Calculated properties

Crystal & Symmetry & System & expt. & Theory & Remark & Result \\
\hline
tetragonal BaTiO3 & P4mm & - & band gap = 3.3 eV (tetragonal) & AM05 & - & calculated band-gap energy 1.83 eV \\
3R-TaS2 & - & uniaxial [0001] strain of -1% & unstrained TaS2 (Fmm2): volume = 35.06 Å³/atom (diffraction) & HSE06+D3(BJ) & - & atomic volume 18.0 Å³/atom \\
Zr2ScFe3Pt6 & C2/m & - & - & PET-OMat-S (machine-learned potential) & - & heat of formation -0.74 eV atom⁻¹ \\
Mg7Sb & P-6m2 & - & - & r²SCAN & - & heat of formation -0.07 eV atom⁻¹ \\
CaAg2GeS4 & I222 & - & - & SevenNet-0 (machine-learned potential) & without LO-TO splitting & ω_max(Γ) 349 cm-1 \\
BaGeO3 & R-3 & biaxially strained by +1% in the (11-20) plane, cell otherwise fixed & - & r²SCAN & without LO-TO splitting & ω_max(Γ) 686 cm-1 \\
Ti4NbVSi4 & P4/m & - & - & r²SCAN & - & electronic DOS in a window of about ±0.4 eV centered on the Fermi energy 0.528 states/eV per atom; ω_max(Γ) of the simulation cell 473.9 cm-1; ΔE_mix vs. P4/mbm Ti2NbSi2 and P4/mbm Ti2VSi2 7.569 meV/atom \\
Al3BN4 & P-43m & - & - & r2SCAN+D4 & - & minimum optical phonon frequency ω_min at the Γ point (imaginary modes negative) 352.2 cm-1; one-third of the trace of the high-frequency dielectric tensor 4.478; orientationally averaged refractive index in the long-wavelength limit 2.116; birefringence (ne − no) 0.000 \\